Compound & Space group & Case & Functional & Remark & Computed E_gap [eV] & measured \\
\hline
orthorhombic MnCo5Ga6 & Immm, No. 71 & - & r2SCAN meta-GGA & - & 0.00 & - \\
tetragonal BaFe2Si2 (1 0 1) surface & I4/mmm, No. 139 & 3.8 Å thick film & HISS & - & 0.00 & - \\
Sc3NiAl3Si2 & - & (10-10)-oriented slab, thickness t ≈ 11 Å (ordered-cell indices), Y substitution at the outermost Sc sites & HSE06 hybrid DFT & - & 0.00 & - \\
trigonal Mg2NiO3 (11-20) surface & P-3m1, No. 164 & 8.9 Å thick film & HSE06 hybrid DFT & - & 2.78 & - \\
TiPdP & - & (001)-oriented slab, thickness t ≈ 11 Å (ordered-cell indices), Hf substitution at the outermost Ti sites & DFT (PBEsol) & - & 0.00 & - \\
tetragonal HfTa5Mo4 (1 1 0) surface & P4/mmm, No. 123 & 4.5 Å thick film & HSE12 & - & 0.00 & - \\
tetragonal RuPtNi3Al5 (1 1 0) surface & P4mm, No. 99 & 8.4 Å thick film & HSE12 & - & 0.00 & - \\
TiSi2-type RuAl2 (1 0 0) surface & - & 5.9 Å thick film & HSE06 hybrid DFT & - & 0.00 & bulk RuAl2 (Fddd): band gap = 0.3 eV (polycrystal, 95% dense, Arrhenius fit of resistivity above 500 K) \\
orthorhombic Ca3TaN3 & Cmcm, No. 63 & - & HSE06 hybrid DFT & - & 1.22 & - \\
YGaSe2 & R-3m & - & HSE06 hybrid DFT & - & 1.13 & - \\
W5As4 & I4/m & - & r²SCAN+SOC & - & 0.00 & - \\
monoclinic W2S3Se & P2_1/m, No. 11 & - & GLLB-SC & - & 1.45 & - \\
tetragonal MgSc4Zr (1 0 1) surface & P4/mmm, No. 123 & 12.4 Å thick film & DFT (PBEsol) & - & 0.00 & - \\
Co3PdNi2 & P-6m2 & (11-20) surface, 6.3 Å film & vdW-DF2 & - & 0.00 & - \\
tetragonal NbPd2 (1 0 0) surface & I4/mmm, No. 139 & 10.0 Å thick film & DFT-LDA & - & 0.00 & - \\
CdHgSSe & P3m1 & (11-20) surface, 8.5 Å film & HSE06 hybrid DFT & - & 2.07 & - \\
NiF3 & - & (11-20)-oriented slab, ~10 Å thick & HSE06 hybrid DFT & - & 1.43 & - \\
monoclinic Be2HgZn3S6 (1 0 0) surface & C2, No. 5 & 11.1 Å thick film & sX-LDA & - & 2.98 & - \\
HfSb2 & Pnnm & (010) surface, 3.7 Å film & HISS & - & 0.00 & - \\
tetragonal Sc4TiIr5 (1 1 0) surface & P4/mmm, No. 123 & 6.5 Å thick film & DFT (PBEsol) & - & 0.00 & - \\
hexagonal KPbP (11-20) surface & P6_3mc, No. 186 & 4.1 Å thick film & r2SCAN meta-GGA & - & 1.14 & - \\
rhombohedral NdTlS2 (11-20) surface & R-3m, No. 166 & 4.1 Å thick film & HSE06 hybrid DFT & doubtful & 2.86 & - \\
LiZnPO4 & I-4 & (100) surface, 7.1 Å film & r2SCAN meta-GGA & doubtful: the cell isn't fully relaxed & 4.55 & - \\
monoclinic Hf2Co4Ga3 & C2/m, No. 12 & - & HSE06 hybrid DFT & - & 0.00 & - \\